With HSE06 hybrid DFT, we obtain for ordered Sc0.5In0.5N (space group P4/mmm, tetragonal) a calculated band gap of 1.65 eV.
Calculations on BaSi (space group Cmcm) (at 1.5 GPa) with DFT (PBE) yield a longest distance from Ba to its first shell of neighbours of 4.142 Å and a change in volume of -4.099 %.
With DFT-LDA, we obtain for Ga3AsP2O12 (space group C2, monoclinic) (under biaxial strain of +1.6% in the (001) plane, other dimensions fixed) a calculated band gap of 3.65 eV.
Calculations on InGa2N3 (space group I-4m2) (-2% biaxial strain in the (001) plane) with DFT (PBEsol) yield a lattice constant a of 3.217 Å, a lattice constant c of 14.39 Å, a density of 6.609 g/cm³, a mean distance to the nearest neighbour of 1.978 Å, a shortest distance from N to its first shell of neighbours of 1.947 Å and a longest distance from N to its first shell of neighbours of 2.125 Å.
Calculations on Cs2YAgF6 (space group Fm-3m) (+1.5% biaxial strain in the (110) plane) with DFT (PBE) yield an energy relative to the unstrained cell of 1.220 meV/atom and a mean in-plane stress, positive in tension of 0.635 GPa.
Calculations on VSnS2Se2 (space group P3m1, trigonal) with PBE+D3(BJ) yield a net magnetic moment of 0.17 μB/atom.
With r2SCAN meta-GGA, we obtain for AlB2-type ScB2 (space group P6/mmm) (remark: without LO-TO splitting) a highest zone-center phonon frequency of 753 cm-1.
Calculations on ordered In0.25Ga0.5Al0.25P (space group Amm2, orthorhombic) ((100) in-plane biaxial strain of -3%) with GFN1-xTB (tight binding) yield a volume of 22.1 Å³/atom.
With r2SCAN meta-GGA, we obtain for V2InC (space group P63/mmc, hexagonal) ((0001) in-plane biaxial strain of +3%) a lattice constant a of 3.099 Å, a lattice constant c of 13.19 Å, a density of 6.926 g/cm³, a mean distance to the nearest neighbour of 2.264 Å, a shortest distance from In to its first shell of neighbours of 2.916 Å and a longest distance from In to its first shell of neighbours of 3.099 Å.
Calculations on a sheet of PbO (-1.2% uniaxial strain in its plane, at right angles to a shortest lattice vector) with HSE03 yield a calculated smallest direct gap of 3.571 eV.
With DFT (PBE), we obtain for Au3Cu3Sn2 (space group P-6m2, hexagonal) ((0001) in-plane biaxial strain of +1%) a volume of 17.8 Å³/atom.
Calculations on MgZnSnGeO6 (space group R3) with SevenNet-l3i5 (machine-learned potential) yield a volume of 11.0 Å³/atom.
Calculations on cubic PbZrO3 (space group Pm-3m) with revPBE (remark: doubtful) yield a hole mass (harmonic mean over directions) of 1.673 m_e.
With DFT (PBEsol), we obtain for ordered Cd0.75Zn0.25S0.5Se0.5 (space group Cmm2, orthorhombic) a volume of 24.9 Å³/atom.
Calculations on Au3In2Sn (space group C2/m, monoclinic) with PET-OMat-S (machine-learned potential) yield a volume of 22.7 Å³/atom.
Calculations on monoclinic LiYO2 (space group P21/c) (+2.4% biaxial strain in the (001) plane, other dimensions held) with GLLB-SC yield a mean electron effective mass of 0.53 m_e.
Calculations on YPd4B (space group P6/mmm) with DFT (PBEsol) yield a density of states within about 0.4 eV of the Fermi level of 0.328 states/eV per atom.
Calculations on Ta3VSe10 (space group Amm2, orthorhombic) with DFT (PBEsol) yield a volume of 31.3 Å³/atom.
With PBE+D3(BJ), we obtain for Sn2P (space group I41/amd, tetragonal) a density of states within about 0.2 eV of the Fermi level of 0.367 states/eV per atom, a shear modulus (Hill average) of 29.50 GPa, a Young's modulus (Hill average) of 76.49 GPa, an elastic constant C11 of 133.7 GPa, an elastic constant C12 of 16.75 GPa and an elastic constant C13 of 37.99 GPa.
Calculations on Ag3CuIn8 (space group C222, orthorhombic) (under uniaxial strain of -2.4% in the [100] direction, other dimensions fixed) with r2SCAN meta-GGA (remark: doubtful) yield an energy relative to the unstrained cell of 3.869 meV/atom.
Calculations on SnCd3Se3Te (space group Pm, monoclinic) (at the lattice parameters of SnGe3Se3Te) with rev-vdW-DF2 yield a density of states within about 0.2 eV of the Fermi level of 0.174 states/eV per atom.
With DFT (PBEsol), we obtain for ScGaN2 (space group R-3m) (+1% biaxial strain in the (0001) plane) a volume of 10.4 Å³/atom.
Calculations on HgSiO3 (space group C2/m, monoclinic) with PBE+D3(BJ) yield a mean electron effective mass of 0.30 m_e.
With DFT (PBEsol), we obtain for HfWMo2N4 (space group P3m1) (at 7.5 GPa) a volume of 10.0 Å³/atom.
Calculations on K5AgTe3 (space group P-62m, hexagonal) with r2SCAN meta-GGA yield a lowest optical phonon at the zone centre (negative if imaginary) of 17.42 cm⁻¹.
With revPBE, we obtain for a nanosheet of GeS a hole mass (harmonic mean over directions) of 0.179 m_e.
Calculations on gamma-CuCl (initial space group R3m) with PBEsol+D3(BJ) yield a bulk modulus of 67 GPa. Experiment gives it a bulk modulus of 38.1 GPa (powder, high-pressure neutron diffraction).
Calculations on K2Se (space group Fm-3m, cubic) (at the lattice parameters of K2Te) with DFT (PBE) (remark: without LO-TO splitting) yield a highest zone-center phonon frequency of 90 cm-1.
Calculations on LiIn (space group Pm-3m) with PBEsol+SOC (remark: doubtful) yield a density of states within about 0.2 eV of the Fermi level of 0.294 states/eV per atom and a mean Fermi velocity of 12.12 10⁵ m/s.
Calculations on a nanosheet of BN with HSE06@PBE yield a calculated band gap of 5.65 eV.
Calculations on BaPbSn2O6 (space group P4/mmm, tetragonal) (+1% uniaxial strain parallel to [001]) with GW (G0W0@PBE) yield a calculated smallest direct gap of 3.062 eV.
Calculations on cubic perovskite CsMgF3 with r2SCAN meta-GGA yield a volume of 14.8 Å³/atom.